Computed values

HSE06+D3 run on rhombohedral K2Sn2O3 (potassium tin oxide) (space group R-3m, no. 166) finished: volume = 20.2 Å³/atom; vs measured: volume 21.28 Å³/atom (diffraction)
DFT-HSE06 run on triclinic Cu8Ti15NbO40 (copper titanium niobium oxide) (space group P1, no. 1) finished: volume = 10.7 Å³/atom
r2SCAN, harmonic run on cubic TiSnF6 (titanium tin fluoride) (space group Fm-3m, no. 225) finished: lowest optical phonon at Γ (negative if imaginary) by r2SCAN = -30 cm⁻¹, highest phonon at Γ without the LO shift by r2SCAN = 615 cm⁻¹, lowest phonon among the waves that double the cell (negative if imaginary) by r2SCAN = -102 cm⁻¹, most imaginary phonon (negative, or 0 if there is none) by r2SCAN = -102 cm⁻¹, top of the phonon spectrum by r2SCAN = 667 cm⁻¹
DFT-HSE06 run on orthorhombic MgHg2Se3 (magnesium mercury selenide) (space group Imm2, no. 44) finished: calculated band gap = 0.93 eV
PBE0 run on rhombohedral Ca7PbZr8(BO3)16 (space group R-3, no. 148) finished: volume = 11.5 Å³/atom
DFT-r2SCAN run on monoclinic RaGe7N10 (space group Pc, no. 7) finished: energy of formation = -0.29 eV/atom
HSE06, as a correction to r2SCAN+rVV10 run on Sr3Sc2O6 (space group I4/mmm), (001) surface (remark: about 0.5 eV more on a face of like energy) finished: ionisation energy by HSE06 = 5.42 eV, electron affinity by HSE06 = 1.36 eV
r2SCAN+rVV10 run on orthorhombic Sr2SiO4(001) finished: surface energy = 1.00 J/m2
DFT-r2SCAN run on Ta3SiC (space group Cmcm) finished: energy of formation = -0.68 eV/atom
DFT-PBEsol run on MnP-type PtGe (space group Pnma) finished: energy of formation = -0.51 eV/atom; vs measured: formation enthalpy -91 kJ/mol (by direct synthesis calorimetry)
DFT-r2SCAN run on cubic Ce3AsS3 (space group P2_13, no. 198) (remark: the magnetic order is undecided) finished: largest atomic moment = 0.99 μB, magnetisation = 0.21 T, lead of parallel spins over the best other order = 0.0 meV per magnetic atom
DFT-HSE06 run on SrV4O9 (space group P4/n) finished: calculated band gap = 3.97 eV
r2SCAN, against HSE06's band edges run on enargite-type Cu3PSe4, Cl at an interstitial site (Cl(i)) finished: defect's acceptor level, above the valence-band top = 0.86 eV, defect's deepest level, from the nearer band edge = 0.20 eV
DFT-r2SCAN run on rhombohedral Hf4N3 (hafnium nitride) (space group R-3m, no. 166) finished: volume = 13.2 Å³/atom
r2SCAN+rVV10 run on orthorhombic CuGaTeS (space group I2_12_12_1, no. 24) finished: volume = 22.4 Å³/atom
r2SCAN+rVV10 run on monoclinic Ge2AsTe4 (space group C2/m, no. 12), neutral Ge vacancy (VGe), μ_Ge at the Ge-rich limit finished: defect formation energy = 0.15 eV
DFT-r2SCAN run on Pr2Mn4Co13 (space group R3m) finished: density = 8.06 g/cm³, energy above competing phases = 107 meV/atom, states at Fermi level = 0.63 per eV per atom
DFT-r2SCAN run on ZnGeTeO6 (space group P321), (10-10) surface finished: surface energy = 1.27 J/m2
r2SCAN+U run on LiNiVO4 (space group Imma) finished: bulk modulus = 139 GPa
DFT-HSE06 run on Ag6GeO4(SO4) (space group I41/amd) finished: calculated least direct gap = 0.79 eV
r2SCAN+rVV10 run on trigonal Ra5Nb4O15 (radium niobium oxide) (space group P-3m1, no. 164) finished: shear modulus = 61 GPa, Young's modulus = 158 GPa
r2SCAN+rVV10 run on monoclinic Ba2Ag2Se3 (barium silver selenide) (space group C2/m, no. 12) finished: energy of formation = -1.41 eV/atom
r2SCAN, against HSE06's band edges run on monoclinic AlNbO4 (space group C2/m), Pt on Al's site finished: defect's donor level, below the conduction-band bottom = 1.52 eV, defect's acceptor level, above the valence-band top = 3.60 eV, defect's deepest level, from the nearer band edge = 1.52 eV
r2SCANh run on triclinic Bi23Ge2AsO40 (space group P1, no. 1) finished: net moment = 0.00 μB/atom
DFT-r2SCAN run on hexagonal Zr2Si (zirconium silicide) (space group P-62m, no. 189) finished: net moment = 0.00 μB/atom
DFT-r2SCAN run on trigonal SrSn4O9 (strontium tin oxide) (space group P321, no. 150) finished: density = 5.42 g/cm³, energy above competing phases = 192 meV/atom, cohesive energy = 4.78 eV/atom
DFT-r2SCAN run on tetragonal intermetallic CaAg2Au (space group I4/mmm, no. 139) finished: shear modulus = 19 GPa, Young's modulus = 52 GPa
DFT-r2SCAN run on orthorhombic intermetallic CoAl4 (space group Cmmm, no. 65), Al interstitial (Al(i)) finished: binding energy of one added Al atom = -0.52 eV, voltage for one added Al atom = -0.17 V, volume that one added Al atom takes up = 7.1 Å³, change of the cell's net moment with one Al atom added = 0.00 μB
DFT-HSE06 run on orthorhombic BaNb2O4 (barium niobium oxide) (space group Pbcm, no. 57) finished: calculated least direct gap = 1.49 eV, calculated band gap with spin-orbit coupling = 1.44 eV, density = 6.51 g/cm³, energy above competing phases = 11 meV/atom
DFT-r2SCAN run on orthorhombic AgNb2Se4 (silver niobium selenide) (space group Pnma, no. 62) finished: largest atomic moment = 0.30 μB, magnetisation = 0.00 T, size of the spin polarisation at Fermi level = 0.00 %, lead of parallel spins over the best other order = -17 meV per magnetic atom
DFT-HSE06 run on rock-salt YN (space group Fm-3m, no. 225) finished: calculated band gap = 1.10 eV; vs measured: band gap 1.5 eV
r2SCAN+rVV10 run on monoclinic SnH4 (tin hydride) (space group C2/c, no. 15), (20-3)-oriented surface finished: surface energy = 0.09 J/m2